Compound	Space group	System	Functional	Result	experiment
Sn₂SiGe₃	P3m1	indium replacing tin (In_Sn) (next to 3 Ge and 1 Si), site fraction 1/8	LDA	substitutional energy 0.40 eV	-
LiInS2	R3m	-	MACE-MPA-0 (machine-learned potential)	C44 3.06 GPa; Voigt-Reuss-Hill Poisson ratio ν_VRH 0.403	-
delafossite CoPdO₂ (101̄0)	-	5.0-Å-thick slab	PBE	workfunction 5.68 eV	CoPdO2 (R-3m): work function 7.8 eV (single crystal, (0001) face, scanning tunnelling microscopy)
normal spinel SnZn₂O₄	Fd3̄m	neutral tin vacancy (V_Sn), 28-atom cell, chemical potentials of the pure elements	MACE-MPA-0+D3(BJ) (machine-learned potential)	E_f 8.89 eV	-